Simulation summary

When AgTi₂ [I4/mmm, #139] (+1% [100] uniaxial strain) is calculated with HSE06, the lowest optical-branch frequency at the BZ center (negative for an imaginary mode) is 131.1 1/cm.
We ran PBEsol on GeINaO₆ [P312, #149] ((0001) plane strained biaxially by -3%) and found that its E(ε) − E(0) is 23.01 meV per atom and its mean in-plane stress (negative in compression) is -9.959 GPa.
When HfMoSn [I4/mmm, #139] (in the HfNbSn lattice) is calculated with PET-MAD-S 1.6 (machine-learned potential) (remark: without LO-TO splitting), the ω_max(Γ) is 191 1/cm.
When SnPb3Se3Te [R3m] is calculated with HSE06, the calculated bandgap is 1.4 eV.
We ran r2SCAN0+SOC on BaBiNbO₆ [P312, #149] and found that its calculated smallest valence-to-conduction band gap at the same k-point is 4.096 eV.
When As₂Nb [C2/m, #12] ((100) plane strained biaxially by +3%) is calculated with N12, the E(ε) − E(0) is 24.21 meV per atom and the mean in-plane stress (negative in compression) is 7.434 GPa.
When O₆PbRaS [P312, #149] is calculated with PBEsol, the lowest optical-branch frequency at the BZ center (negative for an imaginary mode) is 67.88 1/cm.
We ran SCAN+rVV10 on Cs2KRbCa4Sb4 [I4mm] (remark: doubtful) and found that its direction-averaged hole mass m_h (harmonic mean) is 1.092 m0.
When laitakarite (Bi₄Se₃) [R-3m, #166] is calculated with rVV10, the lowest optical-branch frequency at the BZ center (negative for an imaginary mode) is 25.30 1/cm.
We ran PBEsol+D3(BJ) on rock-salt CGe [Fm-3m, #225] and found that its cell volume per atom is 10 Å^3/atom.
We ran HSE06 on Cu₂GeS₃ [Imm2, #44] (-2.25% [010] uniaxial strain) (remark: doubtful) and found that its calculated smallest valence-to-conduction band gap at the same k-point is 0.749 eV. As measured, unstrained Cu2GeS3 (Cc) has a band gap of 1.59 eV (exciton photoluminescence).
When sphalerite (SZn) (-2% [001] uniaxial strain) is calculated with r2SCAN, the cell volume per atom is 19 Å^3/atom. Experiment gives unstrained SZn (F-43m) a volume of 20.51 Å³/atom (diffraction).